Calculated properties

Crystal; Space group; System; Theory; Result; observed
ScNbSe4 (scandium niobium selenide); P-6m2, no. 187; -; DFT-LDA; DOS within ~0.2 eV of E_F 1.043 states/eV per atom; -
LuBiAl2O6; Fm-3m; -; DFT (PBEsol); formation energy per atom -2.70 eV atom⁻¹; -
GeSiO4; P63mc, no. 186; -; DFT (PBE); theoretical band gap 4.00 eV; -
In2GaAlN4 (indium gallium aluminum nitride); I-4, no. 82; -; DFT (PBEsol); theoretical lowest direct band-gap energy E_dir 0.951 eV; -
HfNb2TiO8 (hafnium niobium titanium oxide); Pmm2, no. 25; -; DFT (PBEsol); formation energy per atom -2.91 eV atom⁻¹; -
KNdTe2 (potassium neodymium telluride); R-3m, no. 166; -; DFT (PBEsol); "DOS within ~0.2 eV of E_F 1.678 states/eV per atom; average electron speed at the Fermi level 0.529 10⁵ m/s; degree of spin polarisation around E_F 99.74 %; largest on-site spin moment 2.986 μ_B"; -
Hg2MgSTe2; Imm2; +1% uniaxial strain along [100]; MACE-MPA-0 (machine-learned potential); volume per atom 32.8 Å³ per atom; -
gallium phosphide; Pa-3, no. 205; -; GFN1-xTB (tight binding); "G_H 40.29 GPa; E_VRH 99.85 GPa; C11 121.1 GPa; C12 35.18 GPa; C44 38.60 GPa"; GaP (F-43m): shear modulus 55.3 GPa (isotropic average of measured elastic constants), Young's modulus 142 GPa
Pb4CdSnTe6 (lead cadmium tin telluride); P-3m1, no. 164; -; MACE-MPA-0 (machine-learned potential); "G_H 15.86 GPa; E_VRH 41.92 GPa; C11 56.99 GPa; C12 30.12 GPa; C13 29.84 GPa; C33 59.13 GPa"; -
ScSbSeTe2; P21/m; -4.5% biaxial strain in the (001) plane; r2SCAN+D3(BJ); "largest Sc–ligand distance in the first coordination shell 3.008 angstrom; strain perpendicular to the (001) plane 4.414 %"; -
Sn3P4; I-43d; at 20 GPa; DFT (PBE); DOS within ~0.4 eV of E_F 0.517 states/eV per atom; -
Zr3Al3C5 (zirconium aluminum carbide); P63/mmc, no. 194; (0001) in-plane biaxial strain of -1%; DFT (PBEsol); volume per atom 11.8 Å³ per atom; -
Ba2Ta2O7 (barium tantalum oxide); Imma, no. 74; +2.25% biaxial (010) strain at constant perpendicular cell length; DFT (r2SCAN); "energy relative to the unstrained structure 15.14 meV/atom; mean biaxial stress (tension positive) 7.246 GPa"; -
NbWS2Se2; P-6m2, no. 187; +3% uniaxial strain parallel to [11-20]; optB88-vdW; DOS within ~0.2 eV of E_F 0.464 states/eV per atom; -
SnSiC2; P3m1; -3% uniaxial strain along [0001], other dimensions held; DFT (PBEsol); conduction-band effective mass 0.39 m_0; -
VCoSi (vanadium cobalt silicide); P-62m, no. 189; -; DFT-LDA; DOS within ~0.2 eV of E_F 1.137 states/eV per atom; -